{"formula": "Pt4Cu3AgSb8", "sg": "P-3m1, #164", "xc": "MACE-MPA-0 (machine-learned potential)", "bulk modulus [GPa]": 85}
{"formula": "Ag5Au2", "sg": "I4/mmm, #139", "case": "-2% biaxial strain in the (100) plane", "xc": "HISS", "remark": "doubtful: the k-mesh, or the interpolation on it, may be too coarse", "density of states within about 0.2 eV of the Fermi level [states/eV per atom]": 0.198}
{"formula": "Hf2S2SeTe", "sg": "Pm, #6", "xc": "PET-OMAD-S (machine-learned potential)", "remark": "doubtful: it includes the strain energy of another functional's geometry", "formation energy [eV/atom]": -1.2}
{"formula": "bismuth selenide", "sg": "R-3m, #166", "case": "at 2 GPa", "xc": "DFT-r2SCAN", "volume [Å³/atom]": 27, "measured": "Bi2Se3 (R-3m) at ambient pressure: volume = 28.38 Å³/atom (diffraction)"}
{"formula": "α-arsenic", "case": "+1% uniaxial strain along [1-100]", "xc": "DFT (LDA)", "energy relative to the unstrained cell [meV/atom]": 0.435, "uniaxial stress, positive in tension [GPa]": 0.893}
{"formula": "MgNi2O3", "sg": "C2/m, #12", "xc": "vdW-DF-cx", "largest spin moment on one atom [μB]": 1.434}
{"formula": "Sc9Al3O2", "sg": "P-3m1, #164", "case": "-3.6% uniaxial strain along [11-20], other dimensions held", "xc": "DFT-r2SCAN", "remark": "doubtful: the average over energy may be far from the value at the Fermi level itself, and can even change the other way", "density of states within about 0.4 eV of the Fermi level [states/eV per atom]": 0.822}
{"formula": "CoNiIn12", "sg": "I4/mmm, #139", "case": "+1.5% biaxial strain in the (110) plane", "xc": "DFT-PBEsol", "volume [Å³/atom]": 23}